At the DFT (PBE) level, Sm2Co3Ge (P63/mmc) shows an enthalpy of formation of -0.29 eV/atom.
According to DFT (PBE), gamma-Ge₃N₄ (Fd3̄m, cubic) (remark: doubtful) has an orientationally averaged effective hole mass (harmonic average) of 0.972 m_e.
According to HSE06@PBE, O3 S1 Zr2 (Pmm2, orthorhombic) has a calculated minimum vertical band gap of 3.394 eV.
At the r2SCAN+rVV10 level, Sr₂NbSnO₆ (strontium niobium tin oxide) (C2/m, monoclinic) (remark: doubtful: it includes the strain energy of another functional's geometry) shows an enthalpy of formation of -2.77 eV/atom.
According to r2SCAN meta-GGA, O4 Si1 Ti1 (P2₁/c, monoclinic) (lattice fixed to that of SnSiO₄) has an orientationally averaged effective hole mass (harmonic average) of 1.828 m_e.
According to rev-vdW-DF2, S3 Se1 Sn1 W1 (P3m1, trigonal) has an enthalpy of formation of -0.41 eV/atom.
According to DFT (PBEsol), Cd2 F1 N1 (R3̄m, rhombohedral) (+1% uniaxial strain parallel to [0001]) has an a of 3.430 angstrom, a length of lattice vector c of 16.70 angstrom, a crystallographic density D_x of 7.553 g cm⁻³, a mean nearest-neighbor separation of 2.365 angstrom, a shortest F–neighbor distance in the first coordination shell of 2.550 angstrom and a distance from fluorine to the furthest atom in its first coordination sphere of 2.550 angstrom.
When LiAg2Sn (Fm-3m) is measured, the volume is 17.90 Å³/atom (293 K, diffraction). At the r2SCAN meta-GGA level, Heusler LiAg₂Sn (Fm3̄m, cubic) shows a cell volume per atom of 18.1 A^3/atom.
In experiments on Ba2YNbO6 (Fm-3m), the band gap is 3.8 eV (powder, diffuse reflectance). At the HSEsol level, Ba₂YNbO₆ (barium yttrium niobium oxide) (P4/mmm, tetragonal) shows a calculated minimum vertical band gap of 3.519 eV.
As measured, unstrained InN (P63mc) has a volume of 15.39 Å³/atom (diffraction). At the DFT (PBEsol) level, InN (indium nitride) (+1.2% (0001) biaxial strain) shows a cell volume per atom of 15.6 A^3/atom.
According to PET-OMat-S (machine-learned potential), V2CrTa3C6 (C2/m) (+0.8% biaxial strain in the (100) plane) has a cell volume per atom of 10.3 A^3/atom.
According to DFT (PBE), O3-NaScO₂ (R3̄m, rhombohedral) (+2.4% uniaxial strain parallel to [0001]) has an average transverse strain of -0.230 %.